Calculated properties

crystal & symmetry & case & functional & remark & result & measured \\
\hline
ordered MoS0.25Se1.75 & Cm & -1.6% [010] uniaxial strain & PET-OMat-S+D3(BJ) (machine-learned potential) & - & volume 19 Å³ per atom & - \\
In5GaAlN7 & R3m & (0001)-plane biaxial strain: -1.2% & GFN1-xTB (tight binding) & - & energy relative to the unstrained cell 2.081 meV/atom; mean in-plane stress, positive in tension -1.779 GPa & - \\
CsCl-type caesium auride & - & +2% uniaxial deformation along [110], cell otherwise fixed & GGA-PBE & without LO-TO splitting & highest zone-center phonon frequency 47 cm⁻¹ & - \\
ZrNb3O8 & Cmmm & - & MACE-MPA-0 (machine-learned potential) & - & shear modulus (Hill average) 73.48 GPa; Young's modulus (Hill average) 198.0 GPa; Poisson's ratio (Hill average) 0.347; longitudinal speed of sound in a polycrystal 7.556 km/s; transverse speed of sound in a polycrystal 3.654 km/s; elastic Debye temperature 526.6 K & - \\
ordered W0.5Mo0.5N & P6_3/mmc & - & GGA-PBEsol & - & density of states within about 0.2 eV of the Fermi level 0.364 states/eV per atom & - \\
W2MoO9 & Cmmm & - & LAK & doubtful: it includes the strain energy of another functional's geometry & formation energy -2.3 eV per atom & - \\
ordered CdSe0.4Te0.6 & Cm & - & GGA-PBEsol & - & volume 32 Å³ per atom & - \\
TiIr2NbO8 & Imm2 & - & GGA-PBEsol & - & formation energy -1.9 eV per atom & - \\
rock-salt magnesium telluride & - & starting from the P3121 structure & PBE+D3 & - & volume 26 Å³ per atom & MgTe (P63mc): volume 33.00 Å³/atom (diffraction) \\
zirconium orthogermanate & I-4m2 & - & MACE-MPA-0 (machine-learned potential) & - & elastic constant C44 46.61 GPa; Poisson's ratio (Hill average) 0.354; longitudinal speed of sound in a polycrystal 6.948 km/s; transverse speed of sound in a polycrystal 3.303 km/s; elastic Debye temperature 470.8 K & - \\
W2VGe2Si4 & C2/m & - & GGA-PBEsol & - & density of states within about 0.2 eV of the Fermi level 0.321 states/eV per atom & - \\
YSc6InN8 & Pmm2 & - & MACE-MPA-0 (machine-learned potential) & - & lowest optical phonon at the zone centre (negative if imaginary) 90.13 cm⁻¹ & - \\
CdMgSSe & P3m1 & +1% [1-100] uniaxial strain & PBE+D4 & - & mean electron effective mass 0.16 electron masses & - \\
NbWTe4 & - & two-dimensional crystal, in-plane uniaxial ε = +3%, ⊥ shortest lattice translation & r²SCAN+rVV10 & - & density of states within about 0.2 eV of the Fermi level 0.597 states/eV per atom; energy relative to the unstrained cell 8.439 meV/atom; uniaxial stress, positive in tension 2.318 N/m & - \\
KNiP3O9 & R3 & (11-20)-plane biaxial strain: +1.5% & GGA-PBE & - & largest spin moment on one atom 1.658 μB; energy relative to the unstrained cell 1.246 meV/atom; mean in-plane stress, positive in tension 1.164 GPa & - \\
CaSrHf2O6 & Amm2 & - & DFT-LDA & - & mean electron effective mass 0.77 electron masses & - \\
rhenium(VI) chloride & R-3 & at 2 GPa & rev-vdW-DF2 & - & net magnetic moment 0.1 μB per atom & - \\
Fe3Cu3Sn2 & P-6m2 & - & r²SCAN & - & density of states at the Fermi level 0.423 states/eV per atom; spin polarisation near the Fermi level -23.42 %; largest spin moment on one atom 2.762 μB & - \\
TiTa2NbC4 & P2/m & (001)-plane biaxial strain: +1.5% & GGA-PBEsol & - & density of states within about 0.2 eV of the Fermi level 0.346 states/eV per atom; energy relative to the unstrained cell 8.985 meV/atom; mean in-plane stress, positive in tension 8.868 GPa & - \\
Mg2Zn3CdO6 & Cm & +1.5% [010] uniaxial strain & GGA-PBEsol & - & longest distance from Cd to its first shell of neighbours 2.178 Å; mean transverse strain -0.557 % & - \\
GaSb3Se3Te3 & Cm & - & DFT-LDA & doubtful & density of states within about 0.2 eV of the Fermi level 0.054 states/eV per atom & - \\
In4Ga4SSe7 & Pm & - & HSE06@PBE & - & calculated smallest direct gap 1.129 eV & - \\
TiHf2NbO8 & P2 & +0.75% [010] uniaxial strain & GGA-PBEsol & doubtful: the average over energy may be far from the value at the Fermi level itself, and can even change the other way & density of states within about 0.4 eV of the Fermi level 0.328 states/eV per atom; spin polarisation near the Fermi level 52.76 % & - \\
Fe2CoPt & Immm & - & PET-OMat-S (machine-learned potential) & - & volume 13 Å³ per atom & - \\
ReSSe & P-6m2 & - & r²SCAN & - & density of states within about 0.2 eV of the Fermi level 0.830 states/eV per atom & - \\
TaW2N3 & P-62c & - & GGA-PBE & - & density of states within about 0.4 eV of the Fermi level 0.458 states/eV per atom & - \\
Pb2TiSnO6 & P4/mmm & - & rSCAN & - & calculated smallest direct gap 2.160 eV & - \\
A-lanthanum(III) oxide & - & at 6 GPa & GGA-PBE & - & calculated band gap 3.9 eV & La2O3 (P-3m1) at ambient pressure: band gap 5.5 eV \\
CsAuSe & Cmcm & (001)-plane biaxial strain: +2.25% & GW (G0W0 from PBE) & - & calculated smallest direct gap 2.988 eV & - \\
Ag2PdSn & Pm & - & GGA-PBE & - & density of states within about 0.2 eV of the Fermi level 0.386 states/eV per atom & - \\
elpasolite cesium lithium lanthanum chloride & - & +1.5% [001]/[110] shear strain & HSE & - & calculated band gap 6.3 eV & - \\
ordered Ge0.375Si0.625 & Amm2 & (001)-plane biaxial strain: +1.5% & GFN1-xTB (tight binding) & - & energy relative to the unstrained cell 3.716 meV/atom; mean in-plane stress, positive in tension 1.704 GPa & - \\